Calculated properties

[Boltzmann equation in r2SCAN] chalcopyrite silver gallium selenide: share of the lattice thermal conductivity that is tunnelling between modes at 300 K by the Boltzmann equation in r2SCAN = 15.11 %, ratio of the best direction's lattice thermal conductivity to the worst's at 300 K by the Boltzmann equation in r2SCAN = 1.15, lattice thermal conductivity in its worst direction at 300 K by the Boltzmann equation in r2SCAN = 0.74 W/(m K), mean width of the phonons, as a share of their frequency, at 300 K by the Boltzmann equation in r2SCAN = 5.08 %, mean lattice thermal conductivity in r2SCAN at 300 K = 0.815 W/(m K); vs expt.: thermal conductivity = 1 W/(m K) (295 K)
[Boltzmann equation in r2SCAN] Ac1 As1 (Fm-3m): share of the lattice thermal conductivity that is tunnelling between modes at 300 K by the Boltzmann equation in r2SCAN = 0.31 %, ratio of the best direction's lattice thermal conductivity to the worst's at 300 K by the Boltzmann equation in r2SCAN = 1.00, lattice thermal conductivity in its worst direction at 300 K by the Boltzmann equation in r2SCAN = 10.16 W/(m K), mean width of the phonons, as a share of their frequency, at 300 K by the Boltzmann equation in r2SCAN = 0.81 %, mean lattice thermal conductivity at 300 K by the Boltzmann equation in r2SCAN = 10.16 W/(m K)
[Boltzmann equation in r2SCAN+rVV10] Ag2 Si1 Te4 Zn1 (I-4): share of the lattice thermal conductivity that is tunnelling between modes at 300 K by the Boltzmann equation in r2SCAN = 8.30 %, ratio of the best direction's lattice thermal conductivity to the worst's at 300 K by the Boltzmann equation in r2SCAN = 1.14, lattice thermal conductivity in its worst direction at 300 K by the Boltzmann equation in r2SCAN = 1.00 W/(m K), mean width of the phonons, as a share of their frequency, at 300 K by the Boltzmann equation in r2SCAN = 3.78 %, mean lattice thermal conductivity at 300 K by the Boltzmann equation in r2SCAN = 1.10 W/(m K)
[Boltzmann equation in r2SCAN] alpha-gallium oxide (R-3c): share of the lattice thermal conductivity that is tunnelling between modes at 300 K by the Boltzmann equation in r2SCAN = 3.51 %, ratio of the best direction's lattice thermal conductivity to the worst's at 300 K by the Boltzmann equation in r2SCAN = 1.19, lattice thermal conductivity in its worst direction at 300 K by the Boltzmann equation in r2SCAN = 14.19 W/(m K), mean width of the phonons, as a share of their frequency, at 300 K by the Boltzmann equation in r2SCAN = 1.97 %, mean lattice thermal conductivity at 300 K by the Boltzmann equation in r2SCAN = 15.11 W/(m K); vs expt.: Ga2O3 (β, C2/m): thermal conductivity = 21 W/(m K)
[Boltzmann equation in r2SCAN] Cu2Al2Se3S (C2): share of the lattice thermal conductivity that is tunnelling between modes at 300 K by the Boltzmann equation in r2SCAN = 1.67 %, ratio of the best direction's lattice thermal conductivity to the worst's at 300 K by the Boltzmann equation in r2SCAN = 1.09, lattice thermal conductivity in r2SCAN at 300 K in the worst direction = 5.54 W/(m K), mean width of the phonons, as a share of their frequency, at 300 K by the Boltzmann equation in r2SCAN = 2.33 %, mean lattice thermal conductivity at 300 K by the Boltzmann equation in r2SCAN = 5.75 W/(m K)
[Boltzmann equation in r2SCAN] Cu2CdSn3S8 (R-3m): share of the lattice thermal conductivity that is tunnelling between modes at 300 K by the Boltzmann equation in r2SCAN = 4.90 %, ratio of the lattice thermal conductivity in r2SCAN at 300 K in the best direction to that in the worst = 3.34, lattice thermal conductivity in r2SCAN at 300 K in the worst direction = 1.51 W/(m K), mean width of the phonons, as a share of their frequency, in r2SCAN at 300 K = 2.7 %, mean lattice thermal conductivity at 300 K by the Boltzmann equation in r2SCAN = 3.87 W/(m K)
[Boltzmann equation in r2SCAN] Zn2Te3O8 (C2/c): share of the lattice thermal conductivity that is tunnelling between modes at 300 K by the Boltzmann equation in r2SCAN = 24.00 %, ratio of the best direction's lattice thermal conductivity to the worst's at 300 K by the Boltzmann equation in r2SCAN = 1.50, lattice thermal conductivity in its worst direction at 300 K by the Boltzmann equation in r2SCAN = 1.51 W/(m K), mean width of the phonons, as a share of their frequency, at 300 K by the Boltzmann equation in r2SCAN = 3.70 %, mean lattice thermal conductivity at 300 K by the Boltzmann equation in r2SCAN = 1.81 W/(m K)
[Boltzmann equation in r2SCAN+rVV10] Cd5TeS4 (I-4m2): share of the lattice thermal conductivity that is tunnelling between modes at 300 K by the Boltzmann equation in r2SCAN = 3.10 %, ratio of the lattice thermal conductivity in r2SCAN with dispersion forces at 300 K in the best direction to that in the worst = 1.62, lattice thermal conductivity in r2SCAN with dispersion forces at 300 K in the worst direction = 2.46 W/(m K), mean width of the phonons, as a share of their frequency, in r2SCAN with dispersion forces at 300 K = 1.5 %, mean lattice thermal conductivity at 300 K by the Boltzmann equation in r2SCAN = 3.48 W/(m K)